DFT results

compound; symmetry; system; experiment; method; remark; result
polar o-HfO₂ with 6.25% of the cations replaced by Mg and 3.12% of the O sites left vacant as compensation; -; (001) film, equibiaxial strain -2%, one SQS realization, cell contents Hf₃₀Mg₂O₆₂; -; GGA-PBEsol; not checked against measurements; "lattice constant a 5.099 Å; lattice constant b 4.923 Å; lattice constant c 5.124 Å"
hexagonal Al1 C1 Ti2; P6₃/mmc, No. 194; MAX-phase structure; -; r²SCAN; -; "lattice constant a 3.055 Å; lattice constant c 13.712 Å"
NaCl-type AlN with 6.25% Mg and 2.08% W substitution on the cation sublattice; -; fully relaxed Al₄₄Mg₃WN₄₈ supercell, one special quasi-random structure; -; GGA-PBEsol; not checked against measurements; lattice constant a 4.070 Å
beryllium and hafnium co-doped zinc blende GaN, 25 at.% Be and 25 at.% Hf on the cation sublattice; -; fully relaxed Ga₂₄Be₁₂Hf₁₂N₄₈ supercell, one special quasi-random structure; -; r2SCAN+rVV10; not checked against measurements; lattice constant a 4.485 Å
zinc blende Zn₀.₆₇Mg₀.₃₃O doped with 4.17% Be on the cation sites; -; fully relaxed Zn₃₀Mg₁₆Be₂O₄₈ supercell, one special quasi-random structure; -; GGA-PBEsol; not checked against measurements; lattice constant a 4.520 Å
wurtzite-structure ZnS with 25% of its cation sites occupied by Ca; -; fully relaxed Zn₃₆Ca₁₂S₄₈ supercell, one special quasi-random structure; -; r²SCAN; not checked against measurements; "lattice constant a 3.989 Å; lattice constant c 6.309 Å"
wurtzite ZnO with substitutional Na on 8.33% of cations, charge-compensated by O vacancies on 4.17% of the O sublattice; -; fully relaxed Zn₄₄Na₄O₄₆ supercell, one special quasi-random structure; -; LDA; not checked against measurements; "lattice constant a 3.219 Å; lattice constant c 5.193 Å"
orthorhombic Ga1 Pt1 Sc1; Pnma, No. 62; -; a = 6.308, b = 4.334, c = 7.514 Å (Guinier powder XRD, on the paper's own axes); r²SCAN; -; "lattice constant a 6.3662 Å; lattice constant b 4.3359 Å; lattice constant c 7.506 Å"
planar-constrained hexagonal h-AlN with 12.5% of the cations replaced by Sr and 12.5% by Si; -; fully relaxed Al₃₆Sr₆Si₆N₄₈ supercell, one special quasi-random structure; -; r²SCAN; not checked against measurements; "lattice constant a 3.392 Å; lattice constant c 4.335 Å"
NaCl-type GaN with 4.17% Mg and 4.17% Sn substitution on the cation sublattice; -; fully relaxed Ga₄₄Mg₂Sn₂N₄₈ supercell, one special quasi-random structure; -; r2SCAN+rVV10; not checked against measurements; lattice constant a 4.232 Å
NaCl-type ZnO with 4.17% Li and 4.17% Sc substitution on the cation sublattice; -; fully relaxed Zn₄₄Li₂Sc₂O₄₈ supercell, one special quasi-random structure; -; GGA-PBEsol; not checked against measurements; lattice constant a 4.268 Å
anatase TiO₂ supercell of 16 formula units with 1 Ti replaced by Sc and 1 Li added interstitially; -; most stable arrangement identified, unstressed, Pmm2 (No. 25), ideal anatase frame with a ≤ b; -; GGA-PBEsol; not checked against measurements; "lattice constant a 3.794 Å; lattice constant b 3.808 Å; lattice constant c 9.528 Å; volume per formula unit 34.42 Å³"
layered hexagonal (held flat) AlN with Ga on 16.7% of the cation sites and Gd on 16.7% of the cation sites; -; stress-free, one quasi-random Al32Ga8Gd8N48 cell; -; r2SCAN+rVV10; not checked against measurements; "lattice constant a 3.426 Å; lattice constant c 4.436 Å"
zinc blende BeO doped with 25% Zn on the cation sites; -; fully relaxed Be₃₆Zn₁₂O₄₈ supercell, one special quasi-random structure; -; r2SCAN+rVV10; not checked against measurements; lattice constant a 3.981 Å
NaCl-type AlN with 12.5% Zn and 4.17% W substitution on the cation sublattice; -; fully relaxed Al₄₀Zn₆W₂N₄₈ supercell, one special quasi-random structure; -; r2SCAN+rVV10; not checked against measurements; lattice constant a 4.093 Å
polar orthorhombic (Pca21) ZrO₂ with La on 12.5% of the cation sites and W on 6.25% of the cation sites; -; fully relaxed Zr₂₆La₄W₂O₆₄ supercell, one special quasi-random structure; -; HSE06; not checked against measurements; "lattice constant a 5.364 Å; lattice constant b 5.138 Å; lattice constant c 5.157 Å"
8-formula-unit CaTiO₃ perovskite supercell with 4 Na substituted for Ca and 4 Ta for Ti; -; P1, one SQS, σ_ij = 0, pseudocubic frame with a ≤ b ≤ c; -; r2SCAN+rVV10; not checked against measurements; "lattice constant a 3.835 Å; lattice constant b 3.847 Å; lattice constant c 3.853 Å; volume per formula unit 56.82 Å³"
perovskite-type SrHfO₃ in which germanium replaces 1 of the hafnium atoms in 8 formula units; -; equilibrium P1̄ lattice, pseudocubic axes a, b, c from shortest to longest; -; LDA; "not checked against measurements; functionals give different space groups"; "lattice constant a 4.002 Å; lattice constant b 4.005 Å; lattice constant c 4.009 Å; volume per formula unit 64.25 Å³; mean bond angle at the anions that join octahedra 158.3 degrees; largest deviation of a cell angle from 90° 0.1 degrees"
layered hexagonal (held flat) AlN with Mg on 16.7% of the cation sites and Ti on 16.7% of the cation sites; -; clamped to the wurtzite phase's (0001) plane at +2% biaxial strain, one quasi-random Al32Mg8Ti8N48 cell; -; r²SCAN; not checked against measurements; "lattice constant a 3.253 Å; lattice constant c 4.330 Å"
zinc blende ZnO doped with 16.7% Ca on the cation sites; -; fully relaxed Zn₄₀Ca₈O₄₈ supercell, one special quasi-random structure; -; GGA-PBEsol; not checked against measurements; lattice constant a 4.640 Å
NaCl-type ZnO with 25% Na and 25% Y substitution on the cation sublattice; -; fully relaxed Zn₂₄Na₁₂Y₁₂O₄₈ supercell, one special quasi-random structure; -; r2SCAN+rVV10; not checked against measurements; lattice constant a 4.525 Å
wurtzite ZnO with Cd on 8.33% of the cation sites; -; (0001) film at +3% biaxial strain, one quasi-random Zn44Cd4O48 cell; -; r²SCAN; not checked against measurements; "lattice constant a 3.365 Å; lattice constant c 5.067 Å"
wurtzite-type ZnO containing Y at 4.17% of cation sites and charge-balancing cation vacancies at 2.08% of cation sites; -; fully relaxed Zn₄₅Y₂O₄₈ supercell, one special quasi-random structure; -; r²SCAN; not checked against measurements; "lattice constant a 3.253 Å; lattice constant c 5.199 Å"
polar orthorhombic (Pca21) ZrO₂ with Y on 3.12% of the cation sites and Cl on 1.56% of the anion sites; -; fully relaxed Zr₃₁YO₆₃Cl supercell, one special quasi-random structure; -; HSE06; not checked against measurements; "lattice constant a 5.293 Å; lattice constant b 5.084 Å; lattice constant c 5.104 Å"